{"formula": "orthorhombic strontium pyrotantalate", "sg": "Cmc21, orthorhombic", "xc": "r²SCAN+rVV10", "net moment [μB/atom]": 0.0}
{"formula": "monoclinic Zn3SeS2", "sg": "Cc, monoclinic", "case": "(101) slab", "xc": "r²SCAN+rVV10", "surface energy [J/m2]": 0.6}
{"formula": "rhombohedral SnAlMo3Nb3", "sg": "R3, rhombohedral", "case": "(10-11) slab", "xc": "DFT-r2SCAN", "surface energy [J/m2]": 2.4}
{"formula": "rhombohedral PtTi3C", "sg": "R-3c, rhombohedral", "case": "(11-23) slab", "xc": "DFT-r2SCAN", "surface energy [J/m2]": 2.6}
{"formula": "rhombohedral NbThC2", "sg": "R-3m, rhombohedral", "xc": "DFT-r2SCAN", "shear modulus [GPa]": 137, "Young's modulus [GPa]": 336}
{"formula": "orthorhombic PdLi2P2O7", "sg": "Imma, orthorhombic", "xc": "DFT-HSE06", "theoretical least direct gap [eV]": 2.96, "theoretical band gap with spin-orbit coupling [eV]": 2.94}
{"formula": "MnGaGe", "sg": "P4/nmm", "xc": "DFT-r2SCAN", "elongation of the equilibrium shape": 1.13, "flatness of the equilibrium shape": 1, "share of the equilibrium shape on its main form of face [%]": 51, "mean surface energy of the equilibrium shape [J/m²]": 1.00, "formation energy of a 5 nm particle [eV per atom]": 0.011, "sphericity of the equilibrium shape": 0.95}
{"formula": "tetragonal triniobium germanide", "sg": "P42/n, tetragonal", "case": "(120) slab", "xc": "DFT-r2SCAN", "surface energy [J/m2]": 2.2}
{"formula": "Sc6Sn2O", "sg": "P-3m1", "xc": "r²SCAN+rVV10", "energy of formation [eV/atom]": -1.2}
{"formula": "monoclinic Sn11ZnBa4O16", "sg": "Pm, monoclinic", "xc": "r²SCANh", "energy of formation [eV/atom]": -1.8}
{"formula": "monoclinic In2BaP2", "sg": "P21/m, monoclinic", "xc": "r²SCAN+rVV10", "density [g/cm³]": 5.24, "energy above competing phases [meV/atom]": -15, "cohesive energy [eV/atom]": 3.69}
{"formula": "rhombohedral Sc8C3N", "sg": "R-3m, rhombohedral", "case": "interstitial He atom", "xc": "DFT-r2SCAN", "binding energy of one added He atom [eV]": -1.63, "volume that one added He atom takes up [Å³]": 5.9, "change of the cell's net moment with one He atom added [μB]": 0.90}
{"formula": "Ag16ScGa7B8Se32", "sg": "I-4", "xc": "DFT-HSE06", "energy of formation [eV/atom]": -0.4}
{"formula": "Ti3GaC", "sg": "Pm-3m", "case": "(110) surface", "xc": "DFT-PBEsol", "surface energy [J/m2]": 2.5}
{"formula": "NiSeO3", "sg": "Pnma", "xc": "r²SCAN+U", "bulk modulus [GPa]": 115}
{"formula": "chalcopyrite ZnGeSb2", "case": "start: r²SCAN", "xc": "G0W0@r²SCAN", "least direct gap by G0W0 from r2SCAN [eV]": 0.69, "excess of the least direct gap over the band gap by G0W0 from r2SCAN [eV]": 0.00}
{"formula": "monoclinic CuBaSiTe3", "sg": "Pc, monoclinic", "xc": "DD-r²SCANH with spin-orbit coupling", "theoretical band gap [eV]": 2.3, "measured": "CuBaSiTe3 (monoclinic): band gap = 1.65 eV"}
{"formula": "rhombohedral BaK4I6", "sg": "R-3c, rhombohedral", "xc": "r²SCAN+rVV10", "energy of formation [eV/atom]": -1.7}
{"formula": "monoclinic titanium trisulphide", "sg": "P21/m, monoclinic", "case": "interstitial F atom", "xc": "the study of a defect (r²SCAN+rVV10, against HSE06's band edges)", "defect's formation energy in mid-gap, under the growth that favours it [eV]": 2.21, "interstitial's formation energy in mid-gap, from its element [eV]": -1.20}
{"formula": "triclinic CsAs2Te4", "sg": "P1, triclinic", "xc": "DFT-HSE06", "theoretical least direct gap [eV]": 1.43, "theoretical band gap with spin-orbit coupling [eV]": 1.10}
{"formula": "triclinic NiSr2TeO6", "sg": "P-1, triclinic", "xc": "DFT-HSE06", "volume [Å³/atom]": 12, "measured": "NiSr2TeO6 (C2/m): volume = 12.34 Å³/atom (diffraction)"}
{"formula": "hexagonal Ir3Ru3Ce2B4", "sg": "P6/mmm, hexagonal", "case": "(10-10) slab", "xc": "DFT-r2SCAN", "surface energy [J/m2]": 2.3}
{"formula": "orthorhombic RhNi3La4", "sg": "Pmm2, orthorhombic", "xc": "DFT-r2SCAN", "shear modulus [GPa]": 14, "Young's modulus [GPa]": 38}
{"formula": "orthorhombic PdY3", "sg": "Pnma, orthorhombic", "xc": "DFT-r2SCAN", "net moment [μB/atom]": 0.2}
{"formula": "orthorhombic MoCaO3", "xc": "DFT-r2SCAN", "largest atomic moment [μB]": 0.86, "magnetisation [T]": 0.00, "size of the spin polarisation at Fermi level [%]": 0.00, "lead of parallel spins over the best other order [meV per magnetic atom]": -90.3}
{"formula": "tetragonal AlNi4", "sg": "P4/mmm, tetragonal", "case": "(102) slab", "xc": "DFT-r2SCAN", "surface energy [J/m2]": 2.7}
{"formula": "rhombohedral Sn2Ru3Ti2", "sg": "R3m, rhombohedral", "xc": "DFT-r2SCAN", "energy of formation [eV/atom]": -0.5}
{"formula": "monoclinic NbMg2N3", "sg": "C2/c, monoclinic", "xc": "DFT-r2SCAN", "remark": "no self-trapped carrier was found", "hole self-trapping energy [eV]": 0.00}
{"formula": "orthorhombic NbAlCl8", "sg": "Cmcm, orthorhombic", "case": "Si dopant on an Al site", "xc": "the study of a defect in HSE06 (with r²SCAN+rVV10's lattice and size correction)", "defect's deepest level by HSE06, from the nearer band edge [eV]": 0.96, "dopant donor level below the conduction-band bottom, by HSE06 [eV]": 0.96}
{"formula": "cubic Laves phase LaAl2", "sg": "Fd-3m", "case": "(100) surface", "xc": "r²SCAN+rVV10", "work function [eV]": 3.2}
{"formula": "monoclinic BiAgCl4", "sg": "P2/c, monoclinic", "xc": "DFT-r2SCAN", "net moment [μB/atom]": 0.0}
{"formula": "orthorhombic CoCrP", "sg": "Pnma, orthorhombic", "xc": "DFT-r2SCAN", "largest atomic moment [μB]": 2.16, "magnetisation [T]": 0.00, "size of the spin polarisation at Fermi level [%]": 0.00, "lead of parallel spins over the best other order [meV per magnetic atom]": -90}